Tl2PtCl6 (thallium chloroplatinate) (Fm-3m), (111) facet, 5.6 Å thick by HSE12s => computed minimum vertical band gap 3.347 eV
Mg2C3 (Pnnm), (100) surface, 15.8 Å film by HSE12s => computed minimum vertical band gap 2.189 eV
CaZnO2 (Pnma), (001) surface, 10.7 Å film by HISS => computed minimum vertical band gap 4.332 eV
BaZnSn (P63/mmc), (11-20) surface, 9.3 Å film by HSE => computed minimum vertical band gap 0.514 eV
RbKNaSb (F-43m), (110) surface, 14.4 Å film by HSE => computed minimum vertical band gap 0.820 eV
ScCuSnSe2Te (Cmcm), (110) facet, 11.3 Å thick by HSE => computed minimum vertical band gap 1.406 eV
AlGeO3 (P-31m), (10-10) facet, 16.8 Å thick by LAK => computed minimum vertical band gap 4.021 eV
Ga2TeSe (C2/m), sheet, 1 layer by r²SCAN+rVV10 => computed minimum vertical band gap 1.985 eV; vs lab value: GaTe0.5Se0.5 (alloy, monoclinic, C2/m): band gap = 1.8 eV (nanostructure, photoluminescence)
LaO2 (C2/m), (010) facet, 8.2 Å thick by HSE => computed minimum vertical band gap 3.769 eV
InAlN2 (Pna21), (010) surface, 13.3 Å film by HSEsol => computed minimum vertical band gap 2.472 eV; vs lab value: Al0.5In0.5N (alloy, wurtzite, P63mc): optical gap = 2.56 eV (film, sputtered on sapphire, degenerate n-type 10^20-10^21 cm-3, Burstein-Moss shifted)
KLiZnTe2 (I-4m2), (100) facet, 17.3 Å thick by GGA-PBEsol => computed minimum vertical band gap 1.286 eV
NaAcPo2 (R-3m), (10-10) facet, 8.3 Å thick by HSE => computed minimum vertical band gap 1.690 eV
Sb6S3Se2Te4 (Cm), two-dimensional structure, 1-layer slab by HSEsol => computed minimum vertical band gap 1.181 eV
Nb3TeI7 (P3m1) by HSE12s => computed minimum vertical band gap 1.165 eV
SnZnSSe (P3m1) by HSE => computed minimum vertical band gap 1.714 eV, m_h* (harmonic average over directions) 0.404 m₀
YAuO (P4/nmm), (100) surface, 7.6 Å film by HISS+SOC => computed minimum vertical band gap 0.758 eV